First-principles data

- Ag2Ni3Sn2 (C2/m, monoclinic), -1.5% uniaxial strain along [010]: rSCAN volume 17 Å³/atom
- CuPt-ordered GaAlAs2 (R3m), -2.25% uniaxial strain along [0001]: DFT-PBE volume 24 Å³/atom
- NiCu2AuSn2 (I4mm, tetragonal): DFT-PBE volume 17 Å³/atom
- TiHfO4 (Cmmm), -0.8% biaxial strain in the (001) plane: DFT (LDA) volume 11 Å³/atom
- AlB2N3 (R32): DFT-PBE volume 10 Å³/atom
- B2NAs (Amm2, orthorhombic): PBE+D3(BJ) volume 13 Å³/atom
- Ce2YScO6 (P3m1, trigonal): DFT-PBEsol volume 14 Å³/atom
- Sn3Si (P3m1): GFN1-xTB (tight binding) volume 31 Å³/atom
- PdSn (Pnma), +1% biaxial strain in the (100) plane: PET-OMat-S (machine-learned potential) volume 20 Å³/atom [experimental value: unstrained PdSn (Pnma): volume = 18.74 Å³/atom (diffraction)]
- Zn7S5Se2 (I-4m2, tetragonal): PET-OMAD-S+D3(BJ) (machine-learned potential) volume 19 Å³/atom
- ordered Ga0.5In0.5Bi (P3m1, trigonal): PET-MAD-S 1.6 (machine-learned potential) volume 35 Å³/atom
- Sr2HfSnO6 (C2/m, monoclinic): DFT-PBEsol volume 13 Å³/atom